## Hg3Zn3S5Se (P3m1, no. 156)
r²SCAN results
lowest optical phonon frequency at Γ (imaginary shown as negative): 20.25 1/cm

## RbNa2SbO4 (I-42m), +1% biaxial strain in the (001) plane
r²SCAN+D3(BJ) results
lowest optical phonon frequency at Γ (imaginary shown as negative): 107.8 1/cm
direction-averaged optical dielectric constant: 2.725
n∞ (orientational average): 1.651
birefringence Δn (ne − no): 0.017

## ScAuPtZn (F-43m)
PET-OMat-S (machine-learned potential) results
lowest optical phonon frequency at Γ (imaginary shown as negative): 63.34 1/cm

## 1T-VTe2 (P-3m1, no. 164)
HSE06+D3(BJ) results
lowest optical phonon frequency at Γ (imaginary shown as negative): 105.9 1/cm

## 3R-MoSe2 (R3m)
PET-OMAD-S+D3(BJ) (machine-learned potential) results
lowest optical phonon frequency at Γ (imaginary shown as negative): 169.7 1/cm

## SrAl2Sb2 (R-3m, no. 166)
PET-OMat-S (machine-learned potential) results
lowest optical phonon frequency at Γ (imaginary shown as negative): 65.59 1/cm

## Sr2ZnO3 (Pnma)
HSE06 results
lowest optical phonon frequency at Γ (imaginary shown as negative): 56.45 1/cm

## LiTlZrF6 (P312, no. 149), +1.5% isotropic strain within the (0001) plane
GGA-PBEsol results
lowest optical phonon frequency at Γ (imaginary shown as negative): 47.47 1/cm
direction-averaged optical dielectric constant: 2.375
n∞ (orientational average): 1.541
birefringence Δn (ne − no): 0.021

## Cu2NiPt (P4/mmm, no. 123)
EAM (force field) results
lowest optical phonon frequency at Γ (imaginary shown as negative): 144.9 1/cm

## Hf2Al (I4/mcm, no. 140), using the Hf2Si cell parameters
r²SCAN results
lowest optical phonon frequency at Γ (imaginary shown as negative): 90.99 1/cm

## scheelite-type YVO4
GGA-PBEsol results
lowest optical phonon frequency at Γ (imaginary shown as negative): 148.3 1/cm
average lattice thermal conductivity at 300 K: 6.523 W/m·K
lattice thermal conductivity perpendicular to the c axis at 300 K: 6.949 W/m·K
lattice contribution to the c-axis thermal conductivity at 300 K: 5.670 W/m·K
average lattice thermal conductivity of the isotopically pure crystal at 300 K: 6.526 W/m·K
observed: YVO4 (I41/amd): thermal conductivity = 12.1 W/(m K) (along c, 295 K, quasi-one-dimensional flash method), thermal conductivity = 8.9 W/(m K) (in the basal plane, 295 K, quasi-one-dimensional flash method), thermal conductivity = 9.5 W/(m K) (single crystal, along c, undoped, approximate literature average)

## Na2PdH6 (Fm-3m, no. 225), uniaxial ε_[001] = +3%, ε⊥ = 0
r²SCAN+D3(BJ) results
lowest optical phonon frequency at Γ (imaginary shown as negative): 142.9 1/cm
direction-averaged optical dielectric constant: 3.326
n∞ (orientational average): 1.824
birefringence Δn (ne − no): -0.002